| Crystal | Space group | Functional | Formation energy per atom [eV/atom] | expt. |
|---|---|---|---|---|
| Cs2Mo3O10 | C2/c | DFT (r2SCAN) | -2.22 | formation enthalpy = -3077 kJ/mol, or -2.126 eV/atom (monoclinic, powder, 298.15 K, solution calorimetry) |
| Nb2N3 | Pnma | revTPSS | -1.01 | - |
| Co3Ga2Ge2 | Immm | r2SCAN+rVV10 | -0.11 | - |
| Sr17Cu18CdP18 | P-3m1 | hybrid DFT (HSE06) | -0.88 | - |
| Lu2Rh3Ge | R-3m | DFT (r2SCAN) | -0.95 | - |
| Eu2SiS4 | P2_1/m | DFT (r2SCAN) | -1.77 | - |
| PbMg15Se8S8 | Fmm2 | r2SCANh | -1.50 | - |
| ErTa3O9 | P2_1/m | DFT (r2SCAN) | -3.32 | - |
| TaGe | P2_13 | DFT (PBEsol) | -0.37 | - |
| Pb3GeO5 | P2_1 | DFT (r2SCAN) | -1.47 | - |
| Bi2TeO6 | Cmce | r2SCAN+rVV10 | -1.35 | - |
| La2CCl | R-3m | DFT (r2SCAN) | -1.26 | - |